Computed values

compound & space group & system & theory & volume [Å^3/atom] & experimental value \\
\hline
antiperovskite Ca3SnO & - & +0.75% biaxial strain in the (110) plane & DFT-LDA & 21.5 & unstrained Ca3SnO (Pm-3m): volume 22.59 Å³/atom (diffraction) \\
BaRhCoAs2 & F222 & - & SOGGA & 19.4 & - \\
LaAuSn & P63mc & +1% biaxial strain in the (0001) plane & PET-OMat-S (machine-learned potential) & 26.7 & - \\
tetragonal Hf3Si2 & No. 127 & -2% biaxial strain in the (110) plane & HSE06 hybrid DFT & 17.6 & - \\